KAlMo2O8 (P-3m1), at 1.5 GPa | HSE06@PBE | calculated smallest direct gap 5.752 eV
ScInNb2S4Se4, sheet, +4% biaxial strain in its plane | DFT (PBE) | mean distance to the nearest neighbour 2.498 Å | height between the outermost atoms 3.046 Å | shortest distance from S to its first shell of neighbours 2.326 Å | longest distance from S to its first shell of neighbours 2.861 Å
S8Sn3Zr (R-3m), +3.6% uniaxial strain along [0001] | DFT (PBEsol) | lattice constant a 7.285 Å | lattice constant c 18.54 Å | density 4.115 g/cm³ | mean distance to the nearest neighbour 2.574 Å | shortest distance from Zr to its first shell of neighbours 2.596 Å | longest distance from Zr to its first shell of neighbours 2.596 Å
alpha-titanium monoxide (C2/m), +2% biaxial strain in the (001) plane, other dimensions held | DFT (PBEsol) (remark: doubtful) | density of states within about 0.2 eV of the Fermi level 0.414 states/eV per atom
HfTiO4 (P-4m2), on the lattice of HfZrO4 | optB88-vdW (remark: without LO-TO splitting) | highest zone-center phonon 612 cm⁻¹
ordered Hf0.5Zr0.5Ni3 (P-6m2) | DFT (PBE) | formation energy -0.49 eV per atom
CoNiPt2 (Cmmm), +1% biaxial strain in the (010) plane | DFT (PBEsol) | density of states within about 0.2 eV of the Fermi level 1.226 states/eV per atom | mean Fermi velocity 3.013 10⁵ m/s | spin polarisation near the Fermi level -62.76 % | largest spin moment on one atom 1.996 μB | energy relative to the unstrained cell 2.401 meV/atom | mean in-plane stress, positive in tension 3.306 GPa
ordered ZnS0.625Se0.375 (P3m1) | DFT (PBEsol) | hole mass (harmonic mean over directions) 0.390 m_e
AgAs2In3Se2 (P-4m2) | PET-OMAD-S (machine-learned potential) | lowest optical phonon at the zone centre (negative if imaginary) 37.41 cm⁻¹
VPt2Se6 (C2/m) | PBE+rVV10L | magnetic moment 0.16 μB per atom
Cd3S5SeZn3 (Pmm2), at 12 GPa | DFT (PBEsol) | volume 16.4 Å³ per atom
Al12NbTaTi2 (Pmmm) | DFT (PBEsol) | formation energy -0.39 eV per atom
Mg2SeTe3Zn2 (R3m) | DFT (PBE) | density 4.431 g/cm³ | mean distance to the nearest neighbour 2.654 Å | lattice constant a 4.393 Å | lattice constant c 43.13 Å | mean distance from the Mg site to its 4 nearest neighbours 2.704 Å
CuZn2GaS4 (I-42m), -0.75% uniaxial strain along [001] | DFT (PBEsol) | volume 18.7 Å³ per atom; vs experimental value: unstrained CuZn2GaS4 (I-42m): volume 19.03 Å³/atom (299 K, diffraction)
thortveitite-type manganese(II) pyrophosphate (C2/m) | DFT-LDA | volume 11.1 Å³ per atom; vs experimental value: volume 11.45 Å³/atom (diffraction)
NaSb2Te4Tl (C2/m) | PBE+D3 | formation energy -0.38 eV per atom
NbO8TaY2 (C2), -2% biaxial strain in the (001) plane | DFT (PBEsol) | hole mass (harmonic mean over directions) 1.753 m_e | energy relative to the unstrained cell 8.136 meV/atom | mean in-plane stress, positive in tension -5.303 GPa
ordered GeS0.25Se0.75 (Pm) | DFT-LDA (remark: doubtful: it includes the strain energy of another functional's geometry) | formation energy -0.24 eV per atom
CoNi2Pt (P2/m) | DFT (PBEsol) | formation energy -0.02 eV per atom
GeZr3O8 (I4/mmm) | DFT (PBE) | calculated band gap 0.00 eV
CaFe2O4 (Pnma) | r2SCAN meta-GGA | largest spin moment on one atom 4.060 μB; vs experimental value: ordered moment 4 μB (for Fe, 4.2 K)
BrIO6Rb2 (Cm) | DFT (PBEsol) (remark: without LO-TO splitting) | highest zone-center phonon 783 cm⁻¹
PtCu3Al6 (Pm), +2% uniaxial strain along [001], other dimensions held | DFT (PBEsol) | density of states within about 0.2 eV of the Fermi level 0.273 states/eV per atom | energy relative to the unstrained cell 3.534 meV/atom | uniaxial stress, positive in tension 3.866 GPa
InO4S2Sb3 (Amm2), at 8 GPa | DFT (PBEsol) | density of states within about 0.2 eV of the Fermi level 0.060 states/eV per atom